Calculated properties

At the B3LYP level, ZrSi₅N₈ (I-4) shows a theoretical min. direct gap of 5.287 eV.
At the DFT-PBEsol level, ordered In₀.₂₅Ga₀.₇₅P₀.₂₅As₀.₇₅ (Pm) (uniaxial [010] strain of -0.75%) (remark: doubtful: the gap is so narrow that the bands may be crossed or inverted) shows a theoretical min. direct gap of 0.117 eV.
Measurements on unstrained InP (cubic (-43m), F-43m) find a band gap of 1.35 eV. According to GW (G₀W₀@PBE), zinc-blende InP (F-43m) (+0.5% biaxial strain in the (001) plane) has a theoretical min. direct gap of 0.839 eV.
Experiment gives GaN (P63mc) a band gap of 3.36 eV (bulk). According to HSE03, GaN (P-6m2) has a theoretical min. direct gap of 2.490 eV.
According to revTPSS, Sc₂Ti₂O₇ (C2/m) has a theoretical min. direct gap of 3.934 eV.
Measurements on unstrained CsCl (CsCl type, Pm-3m) find a band gap of 8.3 eV (mostly low-temperature values). At the GW (G₀W₀@LDA) level, CsCl (Pm-3m) (under biaxial strain of -1.5% in the (110) plane) shows a theoretical min. direct gap of 7.664 eV.
At the rVV10 level, brucite H2MgO2 (P-3m1) shows a theoretical min. direct gap of 4.198 eV.
In the lab, GeO2 (rutile, P42/mnm) at ambient pressure shows a band gap of 4.68 eV (10 K, optical absorption). At the GLLB-SC level, rutile GeO₂ (P4₂/mnm) (12 GPa) shows a theoretical min. direct gap of 4.492 eV.